crystal  space group  system  functional  remark  calculated Eg^dir [eV]  expt.
TiIrMgAl  F-43m  on the lattice of TiIrZnAl  evGW@r2SCAN  -  1.778  -
InGaY2N4  R3m  +3.6% uniaxial strain along [11-20], other dimensions held  hybrid DFT (HSE06)  -  1.532  -
AuNO3  R3c  on the lattice of AgNO3  DFT (r2SCAN)  doubtful: a control may not isolate what it is meant to, or may not be quite as described  0.959  -
rhombohedral Mg₃AlGaSe₆  R3m  +3% strain applied along the [11̄00] axis  DFT (LDA)  doubtful: the gap is so narrow that the bands may be crossed or inverted  0.022  -
rhombohedral aluminium oxide  R3m  -  DFT (LDA)  -  4.229  Al2O3 (R-3c): band gap = 8.8 eV
tetragonal ScInAl₂N₄  P4̄m2  +2.4% (001) biaxial strain, out-of-plane dimension fixed  DFT (LDA)  -  1.898  -
rhombohedral ordered Mg₀.₈Zn₀.₂Se  R3m  -  B1WC  -  2.924  -
rhombohedral AuPbAs  R3m  -  DFT (PBEsol)  doubtful: the gap is so narrow that the bands may be crossed or inverted  0.504  -
monoclinic strontium metavanadate  C2/m  -  DFT (r2SCAN)  -  3.337  -
Cd2YAsO6  R3  -  QSGW  -  4.540  -
tetragonal TiSiC₂  P4̄m2  +2.4% strain applied along the [100] axis  DFT (r2SCAN)  -  0.941  -
NaAlO2  P63/mmc  -  DFT (PBEsol)  -  1.784  -